Calculations on AgRu (R-3m) with PET-OMat-S (machine-learned potential) yield a V/N of 15.5 Å3/atom.
Calculations on A15 Ta<sub>3</sub>Au (-3% biaxial strain parallel to (111)) with PET-OMat-S (machine-learned potential) yield a V/N of 17.7 Å3/atom. When unstrained Ta3Au (Pm-3n) is measured, the volume is 17.78 Å³/atom (diffraction).
With Stillinger-Weber (force field), we obtain for Cd<sub>3</sub>ZnS<sub>2</sub>Te<sub>2</sub> (R3m) a V/N of 27.8 Å3/atom.
Calculations on 4Hb-TaSe2 (P63/mmc) (-1.6% uniaxial strain along [11-20]) with r2SCAN+D3(BJ) yield a V/N of 21.7 Å3/atom. When unstrained TaSe2 (P63/mmc) is measured, the volume is 21.67 Å³/atom (diffraction).